Simulation summary

Task: estimate the LDA result for RuCo₂Al₃ (P4/mmm, #123).
Answer: heat of formation -0.6 eV/atom

Task: estimate the r²SCAN result for In₄Al₂NSb₅ (Pm, #6).
Answer: mean atomic volume 29 Å^3/atom

Q: What does PET-OMAD-S (machine-learned potential) give for TiAu₂In (Fm3̄m, #225)?
A: The incompressibility is 133 GPa.

Task: estimate the DD-RSH-CAM result for 2H delafossite silver aluminate (+0.75% uniaxial strain along [1-100]).
Answer: theoretical E_g (direct) 4.746 eV

Task: estimate the AM05 result for ordered In₀.₅Al₀.₅Au (P4/mmm, #123).
Answer: D(E) averaged from about 0.2 eV below to about 0.2 eV above E_F 0.383 states/eV per atom and Fermi-surface average of v_F 10.44 10⁵ m/s

Q: What does HSE06 give for B₅N₃As₂ (Amm2, #38)?
A: The theoretical bandgap is 0.0 eV.

Task: estimate the r²SCAN result for Ta₃Cu (Cmmm, #65).
Answer: mean atomic volume 17 Å^3/atom

Q: What does r²SCAN+D4 give for ZnCdInPN₄ (Pc, #7) (remark: doubtful: it includes the strain energy of another functional's geometry)?
A: The heat of formation is -0.4 eV/atom.

Q: What does PET-MAD-S 1.6+D3(BJ) (machine-learned potential) give for LaSc₂Br₃At₆ (Cm, #8)?
A: The wavenumber of the lowest-lying optical phonon at the Brillouin zone centre (negative if imaginary) is 20.19 cm^-1.

Task: estimate the r²SCAN result for lanthanum diselenide (LaSe₂) (Immm, #71).
Answer: mean atomic volume 30 Å^3/atom

Task: estimate the PBEsol result for PdPt5Ag2 (P2/m).
Answer: incompressibility 229 GPa

Q: What does EAM (force field) give for TiMo2Cu (F-43m)?
A: The mean atomic volume is 16 Å^3/atom.

Q: What does BEEF-vdW give for Hf₂ZrTe₃S₂Se (Cm, #8)?
A: The heat of formation is -1.2 eV/atom.

Q: What does r²SCAN give for ZrRuAg2 (P4/mmm)?
A: The electrical resistivity at 300 K is 15 μΩ cm.

Q: What does HSE06 give for InMnGaF₆ (P312, #149) (-1.5% biaxial strain in the (0001) plane) (remark: without LO-TO splitting)?
A: The maximum zone-center phonon frequency (no LO-TO splitting) is 513 cm^-1.

Task: estimate the r²SCAN+rVV10 result for Ru₂PtCuAl₂ (C2, #5).
Answer: heat of formation -0.4 eV/atom

Q: What does r²SCAN give for IrO2 (P42/mnm)?
A: The D(E) averaged from about 0.2 eV below to about 0.2 eV above E_F is 0.479 states/eV per atom.

Q: What does HSE06 give for CuAu-ordered CuInS2 (P-4m2) (+1.5% biaxial strain in the (110) plane)?
A: The theoretical bandgap is 1.1 eV.
Experiment gives unstrained CuInS2 (phase not stated) a band gap of 1.45 eV (photocathode material).

Task: estimate the PBEsol result for CdIr₂Sn₂ (P3̄m1, #164).
Answer: wavenumber of the lowest-lying optical phonon at the Brillouin zone centre (negative if imaginary) 74.82 cm^-1

Q: What does TM give for Ca₄PbO₅ (I4/m, #87)?
A: The mean atomic volume is 15 Å^3/atom.

Task: estimate the DSH result for Ag₂HgGeS₄ (I4̄2m, #121) (-1% biaxial strain in the (001) plane).
Answer: theoretical E_g (direct) 1.645 eV

Task: estimate the rVV10 result for Bi₃SbS₄Te₂ (Pm, #6).
Answer: crystallographic density D_x 6.397 g cm⁻³, mean NN distance 2.826 angstrom, length of lattice vector a 7.288 angstrom, unit-cell parameter b 4.208 angstrom, unit cell dimension c 9.881 angstrom and β (conventional cell) 104.1 degrees

Task: estimate the r²SCAN result for TaNiSi (F4̄3m, #216) (-2% biaxial strain in the (001) plane) (remark: doubtful).
Answer: electrical resistivity at 300 K 68 μΩ cm

Task: estimate the LDA result for La₂WN₄ (Fddd, #70).
Answer: mean atomic volume 16 Å^3/atom

Task: estimate the HSE06 result for hcp Ba (P63/mmc).
Answer: mean atomic volume 68 Å^3/atom
Measurements on Ba (Im-3m) find a volume of 62.50 Å³/atom (5 K, diffraction).

Task: estimate the r²SCAN+D3(BJ) result for Ba3SiSe5 (I4/mcm).
Answer: mean atomic volume 30 Å^3/atom

Task: estimate the PBEsol result for Y₂AuCu (P4/mmm, #123).
Answer: mean atomic volume 21 Å^3/atom

Q: What does r²SCAN+SOC give for Ag₂ZnSiS₂Te₂ (C2, #5)?
A: The heat of formation is -0.4 eV/atom.

Q: What does r²SCAN give for HfZrNi4B4 (Cmmm)?
A: The longest B bond length in the first coordination shell is 1.779 angstrom.

Q: What does TPSSh give for Cu3N (Pm-3m)?
A: The theoretical bandgap is 0.7 eV.
When it is measured, the band gap is 1.75 eV.

Q: What does PBEsol give for Ga5AlP4Sb2 (Pmm2) (remark: without LO-TO splitting)?
A: The maximum zone-center phonon frequency (no LO-TO splitting) is 409 cm^-1.

Q: What does HSE06 give for Si3C (Imm2) (-3% biaxial strain in the (001) plane)?
A: The D(E) averaged from about 0.2 eV below to about 0.2 eV above E_F is 0.112 states/eV per atom, the energy relative to the unstrained structure is 23.02 meV/atom and the average in-plane stress (σ_xx + σ_yy)/2 (tensile > 0) is -7.780 GPa.